## W2LaAgSe8 [I-4]
HSE06@PBE results
remark: doubtful: the step to a band edge, which was taken from another method's bands, may not hold here
calculated minimum direct band gap: 0.880 eV

## TiO2 [Fm-3m], on the lattice of HfO2
DFT (LDA) results
calculated energy band gap: 0.92 eV
observed: unstrained TiO2 (phase not stated): band gap 3.2 eV (pure)

## rhombohedral Al4C3 [R-3m], +1.6% biaxial strain in the (0001) plane
PW91 results
cell volume per atom: 12.0 Å3/atom
observed: unstrained Al4C3 (R-3m): volume 11.42 Å³/atom (diffraction)

## cubic TiPbO3
GW (G0W0@PBE) results
calculated minimum direct band gap: 2.828 eV

## ordered Ge0.75Si1.25C [Pm], +1.6% biaxial strain in the (100) plane
DFT (r2SCAN) results
calculated energy band gap: 0.00 eV

## InLaCaO4 [I4mm]
MACE-MPA-0 (machine-learned potential) results
cell volume per atom: 15.2 Å3/atom

## ordered Ta1.5Nb0.5O5 [Pm]
DFT (LDA) results
harmonic mean of the directional hole effective masses: 1.985 m_e

## GaAgSeTe [Cc], -1.2% biaxial strain in the (001) plane
PW91 results
effective mass of electrons: 0.04 m_e

## Nb2HfO6 [C2], on the lattice of HfTi2O6
DFT (r2SCAN) results
density of electronic states g(E) within roughly 0.2 eV on either side of the Fermi level: 0.600 states/eV per atom

## MoVN2 [P4/mmm]
PET-OMat-S (machine-learned potential) results
cell volume per atom: 9.5 Å3/atom

## Pt2Ni2Mo3W [Pmm2]
DFT-PBEsol results
cell volume per atom: 14.0 Å3/atom

## NaCl-type SnS
SevenNet-l3i5 (machine-learned potential) results
bulk modulus B: 58 GPa
observed: SnS (Pnma): bulk modulus 36.6 GPa (synchrotron powder XRD under pressure)

## trigonal Te [P3121]
optB88-vdW results
VRH shear modulus G: 17.01 GPa
VRH-averaged elastic modulus E: 42.29 GPa
second-order elastic constant C11: 39.13 GPa
second-order elastic constant C12: 10.74 GPa
second-order elastic constant C13: 25.32 GPa
second-order elastic constant C33: 68.24 GPa
observed: shear modulus 16 GPa (trigonal), Young's modulus 41 GPa, C11 34.4 GPa (single crystal), C12 8.45 GPa (single crystal), C13 24.9 GPa (trigonal, single crystal, 298 K), C33 70.8 GPa (single crystal)

## CuBiF4 [Cmmm]
RPBE results
remark: doubtful: it relaxed to a cell whose proportions differ from the given one's by over 8%
cell volume per atom: 16.7 Å3/atom

## MoZrN2 [P3m1], +2.25% shear strain between [0001] and [1-100]
DFT (r2SCAN) results
density of electronic states g(E) within roughly 0.4 eV on either side of the Fermi level: 0.408 states/eV per atom
ΔE vs. the undeformed cell: 3.712 meV/atom
stress in shear: 4.636 GPa

## eta-Sn4Au [Ccce], +1.6% biaxial strain in the (010) plane
r2SCAN+rVV10 results
calculated energy band gap: 0.00 eV

## CdMgHF3 [Cmcm], +1% biaxial strain in the (001) plane
HSE06+D3(BJ) results
calculated energy band gap: 5.98 eV

## Zr3Si3N8 [Pm]
DFT-PBEsol results
remark: doubtful: it includes the strain energy of another functional's geometry
E_form: -1.17 eV per atom

## CuGe3Te4 [Cmmm], +0.8% uniaxial strain along [001]
DFT-PBE results
cell volume per atom: 25.2 Å3/atom

## NiTiGe [Pnma]
DFT-PBEsol results
E_form: -0.75 eV per atom

## CuAuZn [Imma]
DFT-PBEsol results
remark: doubtful: it includes the strain energy of another functional's geometry
E_form: 0.06 eV per atom

## HfTi3Si8 [Amm2], -2% biaxial strain in the (100) plane
DFT-PBEsol results
length of lattice vector a: 7.245 angstrom
lattice parameter b: 3.491 angstrom
lattice constant c: 13.37 angstrom
density ρ: 5.368 g cm⁻³
mean NN distance: 2.492 angstrom
shortest center-to-vertex distance in the Si coordination polyhedron: 2.374 angstrom

## orthorhombic tridymite (SiO2) [C2221], +1.5% uniaxial strain along [010]
non-SCC DFTB (tight binding) results
ΔE vs. the undeformed cell: 0.767 meV/atom
uniaxial stress (+ tensile, − compressive): 1.235 GPa

## Sn3ZnO4 [P4mm]
rev-vdW-DF2 results
effective mass of electrons: 0.57 m_e

## InSe, sheet
DFT (r2SCAN) results
remark: without LO-TO splitting
highest optical phonon frequency at Γ: 230 1/cm

## In4AlSbAs6 [C222]
PET-OMAD-S (machine-learned potential) results
cell volume per atom: 28.1 Å3/atom

## OsTeSe [Pmn21]
DFT-PBEsol results
Debye temperature from elastic constants: 343.8 K

## VMoC [P3m1]
PET-OMat-S (machine-learned potential) results
bulk modulus B: 235 GPa

## VTiPb2O6 [P4/mmm]
DFT (LDA) results
density of electronic states g(E) within roughly 0.2 eV on either side of the Fermi level: 0.286 states/eV per atom

## WSe2, sheet, -0.5% biaxial strain in its plane
r2SCAN+rVV10 results
calculated minimum direct band gap: 1.756 eV

## InB6As7 [Fmm2]
PBE+D3 results
calculated energy band gap: 0.00 eV

## In6N5P [P3m1]
GFN1-xTB (tight binding) results
cell volume per atom: 18.8 Å3/atom